half-Heusler ScNiSb by GW (G₀W₀@PBE) -> calculated E_gap 0.66 eV [experiment: band gap = 0.38 eV (Arrhenius fit of resistivity)]
rosiaite-type lead metaantimonate, +1% (0001) biaxial strain by HSE06@PBE -> calculated E_gap 2.91 eV [experiment: unstrained PbSb2O6 (P-31m): band gap = 3.54 eV (powder, UV-vis diffuse reflectance)]
zinc-blende ZnS, +2.4% (001) biaxial strain by HSE06@PBE -> calculated E_gap 3.20 eV [experiment: unstrained ZnS (sphalerite, F-43m): band gap = 3.6 eV (at Γ)]
Li8SeS3 (Pm-3m) by PBE0@PBE -> calculated E_gap 4.65 eV
Ti2NbCN2 (No. 107), at the lattice parameters of Zr2NbCN2 by DFT (PBEsol) -> calculated E_gap 0.00 eV
hexagonal cadmium sulfide, P = 4 GPa by hybrid DFT (HSE06) -> calculated E_gap 2.14 eV [experiment: CdS (P63mc) at ambient pressure: band gap = 2.42 eV (bulk)]
Hf2NbC2N (I4mm) by TPSS -> calculated E_gap 0.00 eV
AlB2-type zirconium diboride (No. 191) by DFT (LDA) -> calculated E_gap 0.00 eV
2H-SnS2 (P-3m1), -1.5% biaxial strain in the (0001) plane, other dimensions held by B3LYP -> calculated E_gap 2.51 eV [experiment: unstrained SnS2 (P-3m1): band gap = 2.17 eV]
AlBN2 (No. 156) by hybrid DFT (HSE06) -> calculated E_gap 5.47 eV
ceria (CeO2) (Fm-3m), +2% uniaxial strain along [111] by optB88-vdW -> calculated E_gap 1.32 eV [experiment: unstrained CeO2 (fluorite, Fm-3m): band gap = 3.2 eV (single crystal, UV-visible absorption)]
2H-SiC (P63mc), +0.8% biaxial strain in the (11-20) plane by DFT (PBEsol) -> calculated E_gap 2.06 eV [experiment: unstrained SiC (2H, P63mc): band gap = 3.2 eV]
rock-salt MgSe (Fm-3m) by HSE06@PBE -> calculated E_gap 2.73 eV [experiment: MgSe (zinc blende, F-43m): band gap = 4.05 eV (300 K)]
Nb2VCN2 (No. 187) by DFT (r2SCAN) -> calculated E_gap 0.00 eV
ordered Ba0.5Sr0.5Te (No. 123) by DFT (PBEsol) -> calculated E_gap 1.48 eV
ScAl2N3 (I-4m2) by DFT (PBEsol) -> calculated E_gap 2.34 eV